DFT results

crystal & symmetry & system & functional & result & experimental value \\
\hline
TaTiGe2 & Amm2, no. 38 & - & PBEsol & cell parameter a 8.399 angstrom; b lattice parameter 3.033 angstrom; c-axis lattice parameter 5.063 angstrom; density 9.631 g/cc; average nearest-neighbour interatomic distance 2.699 angstrom; shortest interatomic distance 2.686 angstrom & - \\
WNbSe4 & Pmmn, no. 59 & - & PBE+D3(BJ) & cell parameter a 3.352 angstrom; b lattice parameter 12.62 angstrom; c-axis lattice parameter 5.801 angstrom; density 8.022 g/cc; average nearest-neighbour interatomic distance 2.547 angstrom; mean interlayer distance 6.310 angstrom & - \\
BiSb3Te6 & R3m, no. 160 & Te-site P (site 4 of 6), 16.7% P-doped & PBE+D3(BJ) & cell parameter a 4.162 angstrom; c-axis lattice parameter 58.67 angstrom; ⟨d_NN⟩ (dopant site, 3-fold coordination) 2.723 angstrom; volumetric strain based on volume per atom -7.863 % & - \\
ZnCoO3 & R-3, no. 148 & - & PBEsol & cell parameter a 4.888 angstrom; c-axis lattice parameter 13.52 angstrom & - \\
ZrNiF6 & Fm-3m, no. 225 & - & PBE & cell parameter a 8.077 angstrom & - \\
Mo3CrN4 & P-3m1 & Al substituting for Cr, 1 in 4 & PBEsol & cell parameter a 2.816 angstrom; c-axis lattice parameter 10.95 angstrom; ⟨d_NN⟩ (dopant site, 6-fold coordination) 2.035 angstrom; volumetric strain based on volume per atom 0.308 % & - \\
ordered AlP0.75As0.25 & Amm2, no. 38 & Al-site Pb (next to 1 As and 3 P), on 1 of 16 sublattice sites & LDA & cell parameter a 3.902 angstrom; b lattice parameter 7.820 angstrom; c-axis lattice parameter 11.04 angstrom; ⟨d_NN⟩ (dopant site, 4-fold coordination) 2.650 angstrom; volumetric strain based on volume per atom 2.027 % & - \\
trirutile-type magnesium tantalate & - & - & PBEsol & cell parameter a 4.728 angstrom; c-axis lattice parameter 9.181 angstrom; density 7.802 g/cc; average nearest-neighbour interatomic distance 1.991 angstrom; shortest interatomic distance 1.975 angstrom & a = 4.719, c = 9.213 Å (polycrystal, X-ray diffraction) \\
Ag4Sb4Se7S & R3m, no. 160 & - & PBEsol & cell parameter a 8.104 angstrom; c-axis lattice parameter 18.98 angstrom; density 6.937 g/cc; average nearest-neighbour interatomic distance 2.780 angstrom; average nearest-neighbor distance around Ag (CN = 6) 2.785 angstrom & - \\
AlNi4La & P-6m2, no. 187 & Al-site Sn, on 1 of 6 sublattice sites & PBEsol & cell parameter a 5.144 angstrom; c-axis lattice parameter 3.844 angstrom; ⟨d_NN⟩ (dopant site, 6-fold coordination) 2.516 angstrom; volumetric strain based on volume per atom 1.572 % & - \\
NiFe4 & I4/m, no. 87 & - & PBEsol & cell parameter a 6.258 angstrom; c-axis lattice parameter 2.832 angstrom; density 8.446 g/cc; average nearest-neighbour interatomic distance 2.427 angstrom; shortest interatomic distance 2.421 angstrom & - \\
Ni3PtSi4 & P4mm, no. 99 & - & PBE & cell parameter a 3.239 angstrom; c-axis lattice parameter 9.591 angstrom & - \\
cristobalite silica & P4_12_12, no. 92 & Si-site B, on 1 of 8 sublattice sites & PBEsol & cell parameter a 4.935 angstrom; c-axis lattice parameter 6.783 angstrom; ⟨d_NN⟩ (dopant site, 4-fold coordination) 1.456 angstrom & - \\
Al2NP & R-3m, no. 166 & P-site Ge, on 1 of 7 sublattice sites & r2SCAN & cell parameter a 3.141 angstrom; c-axis lattice parameter 16.74 angstrom; ⟨d_NN⟩ (dopant site, 6-fold coordination) 2.515 angstrom; volumetric strain based on volume per atom 1.006 % & - \\
IrNiGe & P4/nmm, no. 129 & Ni-site Co, 25% Co-doped & PBEsol & cell parameter a 3.598 angstrom; c-axis lattice parameter 6.054 angstrom; ⟨d_NN⟩ (dopant site, 12-fold coordination) 2.555 angstrom; volumetric strain based on volume per atom 0.063 % & - \\
Sn2S2SeTe & P3m1, no. 156 & at a (0001) biaxial strain of +1%, indices referred to the ordered structure's axes & PBE+D3(BJ) & cell parameter a 3.837 angstrom; c-axis lattice parameter 11.94 angstrom & - \\